Simulation summary

crystal & symmetry & system & theory & remark & result & measured \\
\hline
La2NiVO6 & #123 & - & MACE-MPA-0 (machine-learned potential) & without LO-TO splitting & top optical phonon 631 cm-1 & - \\
CoAu2AgSn4 & #10 & - & r²SCAN & doubtful: it includes the strain energy of another functional's geometry & energy of formation -0.04 eV/atom & - \\
HfSSe & P3m1 & +4.5% uniaxial strain along [0001] & PBE+D3(BJ) & - & energy relative to the unstrained cell 4.695 meV/atom; uniaxial stress, positive in tension 1.376 GPa & - \\
emplectite CuBiS2 & - & - & GGA-PBE & doubtful: the k-points may have missed a band edge, or a crossing of bands & mean electron mass 0.48 m_e & - \\
diamond cubic Si & #227 & - & revTPSS & - & volume 20.1 Å³/atom & volume 20.02 Å³/atom (300 K, diffraction) \\
ZrP2 & #191 & lattice parameters set to YP2 values & LAK & - & calculated band gap 0.00 eV & - \\
AgLi3H8N4 & #82 & - & PET-OMAD-S (machine-learned potential) & - & elastic constant C11 42.42 GPa; elastic constant C12 16.56 GPa; elastic constant C13 14.66 GPa; elastic constant C33 48.71 GPa; elastic constant C44 -6.03 GPa & - \\
LaAlGe & I41md & - & GGA-PBE & doubtful & density of states within about 0.2 eV of the Fermi level 0.234 states/eV per atom & - \\
ScGa2AlN4 & #111 & - & GGA-PBEsol & without LO-TO splitting & top optical phonon 693 cm-1 & - \\
MoReTe4 & #187 & at 2 gigapascals & rev-vdW-DF2 & - & lattice constant a 3.548 Å; lattice constant c 13.44 Å; density 8.978 g/cm³; mean distance to the nearest neighbour 2.717 Å; shortest distance from Mo to its first shell of neighbours 2.734 Å; longest distance from Mo to its first shell of neighbours 2.734 Å & - \\
Cu2ZnGeTe4 & #121 & +1.6% equibiaxial strain in (001) & LDA & - & energy relative to the unstrained cell 2.785 meV/atom; mean in-plane stress, positive in tension 1.099 GPa & - \\
w-AlN & - & -1.5% strain applied along the [11-20] axis & GGA-PBE & - & lowest optical phonon at the zone centre (negative if imaginary) 232.7 cm⁻¹; mean electronic relative permittivity 4.531 & unstrained AlN (P63mc): electronic permittivity 4.6 \\
BaSrTi2O6 & #8 & -1.6% equibiaxial strain in (010) & GGA-PBEsol & - & hole mass (harmonic mean over directions) 1.121 m_e; energy relative to the unstrained cell 6.749 meV/atom; mean in-plane stress, positive in tension -5.602 GPa & - \\
BiSbSe2Te & - & sheet, +2.25% biaxial strain in its plane & LDA & - & electron affinity 5.23 eV & - \\
YSc6N7 & C2/m & -2% biaxial strain in the (010) plane & GGA-PBE & - & energy relative to the unstrained cell 13.53 meV/atom; mean in-plane stress, positive in tension -9.300 GPa & - \\
WSnO4 & #65 & - & PET-OMAD-S (machine-learned potential) & without LO-TO splitting & top optical phonon 652 cm-1 & WSnO4 (Pnna): highest zone-centre phonon 778 cm⁻¹ (powder, micro-Raman spectroscopy) \\
SiCl3 & #12 & - & r²SCAN+D3(BJ) & - & mean distance from the Cl site to its first shell of neighbours 2.030 Å & - \\
MoTe2 & - & freestanding sheet, strained -0.5% along both in-plane axes & HSE & - & calculated smallest direct gap 1.799 eV & - \\
VNiSi & #216 & lattice parameters set to TaNiSi values & GGA-PBEsol & - & mean distance to the nearest neighbour 2.429 Å; mean distance from the V site to its 4 nearest neighbours 2.429 Å & - \\
B31 NiSi & - & -0.8% equibiaxial strain in (001) & CHGNet 0.3.0 (machine-learned potential) & - & volume 12.1 Å³/atom & unstrained NiSi (Pnma): volume 12.10 Å³/atom (diffraction) \\
Ga3AlN4 & #156 & - & PBEsol+D3 & - & mean electron mass 0.20 m_e & - \\
ScSnGeSbSe5 & #156 & -2% equibiaxial strain in (0001) & rVV10 & - & strain normal to the (0001) plane 1.659 % & - \\
Si2GeSn & #156 & -1.5% equibiaxial strain in (0001) & LDA & - & volume 22.4 Å³/atom & - \\
Pb2SSe & #129 & - & rVV10 & - & volume 28.9 Å³/atom & - \\
HfTaCN & P3m1 & P3m1 order with 25% unlike pairs & revTPSS & - & density of states within about 0.4 eV of the Fermi level 0.603 states/eV per atom & - \\
Ba2TiSnO6 & #25 & +0.75% equibiaxial strain in (001) & r²SCANh & - & calculated smallest direct gap 3.534 eV & - \\
HfSi5C6 & #156 & - & GGA-PBEsol & - & volume 11.2 Å³/atom & - \\
PtAs2 & #205 & - & GGA-PBEsol & - & density 10.70 g/cm³; mean distance to the nearest neighbour 2.451 Å; lattice constant a 5.983 Å; mean distance from the As site to its 4 nearest neighbours 2.479 Å & density 10.778 g/cm³ (pyrite, 298 K, X-ray diffraction), a = 5.97 Å (cP12) \\
Ga2B3P5 & Imm2 & - & GGA-PBE & doubtful & hole mass (harmonic mean over directions) 0.277 m_e & - \\
Ba2GeTe3 & #164 & - & SevenNet-0 (machine-learned potential) & - & bulk modulus 32 GPa & - \\
TaWAl & #187 & - & EAM (force field) & - & volume 17.4 Å³/atom & - \\
W4S5Se3 & #156 & - & HSE06@PBE & - & calculated band gap 1.20 eV & - \\